Simulation summary

Formula	Symmetry	System	Method	Mean atomic volume [Å³/atom]	lab value
SnSi7	R3m, #160	under biaxial strain of +2% in the (0001) plane	PET-OMAD-S (machine-learned potential)	22.2	-
bcc iron	-	under biaxial strain of +1% in the (001) plane	PET-OMat-S (machine-learned potential)	11.5	unstrained Fe (Im-3m): volume 11.76 Å³/atom (298 K, diffraction)
Ca3GeS	Imma, #74	-	DFT-PBEsol	27.5	-
Ti2ZrCN2	I4/mmm, #139	under biaxial strain of -1.5% in the (110) plane	DFT-PBEsol	10.3	-
Ge5Si3	P3m1, #156	-1% axial strain in the [11-20] direction	PW91	22.4	-
MgYAuPb	F-43m, #216	under biaxial strain of +1% in the (001) plane	DFT-PBE	23.7	-
Al4B4N7As	Pmm2	-	rev-vdW-DF2	12.6	-
Sn5Ge7	C2	-	DFT-r2SCAN	25.0	-
TiO2 (titania)	P4_2/nmc, #137	-	DFT-PBE	10.2	TiO2 (P42/mnm): volume 10.39 Å³/atom (diffraction)
RbKCu2O4	Amm2, #38	under biaxial strain of -1.6% in the (001) plane	DFT-PBEsol	18.0	-
Pt2RuCoSi4	Pm, #6	under 12 GPa pressure	DFT-PBE	13.3	-
Cs2O6IBr	Cm, #8	under biaxial strain of -1% in the (001) plane	SevenNet-0 (machine-learned potential)	21.6	-
TaNbO5	Pm, #6	-	vdW-DF-C09	13.9	-
PtCu2	P-3m1, #164	-	DFT-PBE	13.4	-
Cd3Cu3P4	P-42m, #111	under 6 GPa pressure	PET-OMAD-S (machine-learned potential)	17.6	-
EuH2 (europium(II) hydride)	Pnma, #62	under biaxial strain of +1.5% in the (001) plane	SevenNet-l3i5+D3(BJ) (machine-learned potential)	13.1	unstrained EuH2 (Pnma): volume 14.20 Å³/atom (diffraction)
Au (gold)	-	-	DFT-PBE	18.2	volume 16.88 Å³/atom (293 K, diffraction)
PbSnS2	Cm, #8	-	rev-vdW-DF2	25.5	-
trigonal selenium	P3_221, #154	-1.5% axial strain in the [11-20] direction	PBE+D3(BJ)	24.2	unstrained Se (P3121): volume 27.26 Å³/atom (diffraction)
BaPtSi	P213	-	PET-OMAD-S (machine-learned potential)	24.2	-
RhCu	P-6m2, #187	-	DFT-PBEsol	12.7	-
Ba3Y2S6	I4/mmm, #139	-	PET-MAD-S 1.6+D3(BJ) (machine-learned potential)	30.1	-
Si2CGe	P3m1	-	rev-vdW-DF2	14.8	-
ilmenite-type LN	R-3, #148	-	DFT-PBEsol	11.0	volume 11.26 Å³/atom (diffraction)
L10 iron palladium	-	under 2.5 GPa pressure	MEAM (force field)	13.4	-
AlIn3P4	P-43m, #215	-	DFT (LDA)	23.5	-
Ge3SiO8	C2, #5	under biaxial strain of +2% in the (001) plane	PET-MAD-S 1.6 (machine-learned potential)	15.1	-
Ta2Cr3Si	P63/mmc	-	DFT-PBE	13.8	-
Sn4S5Se3	P3m1	+3% biaxial strain in the (0001) plane	DFT (LDA)	23.4	-
Zn2SSe	F-43m, #216	-	Stillinger-Weber (force field)	21.4	-
BaFCl	F-43m	at 8 GPa	PBE+D3	23.5	BaFCl (P4/nmm) at ambient pressure: volume 23.25 Å³/atom (diffraction)
Zr2Si4C3Ge3	P3m1, #156	-	DFT (LDA)	15.8	-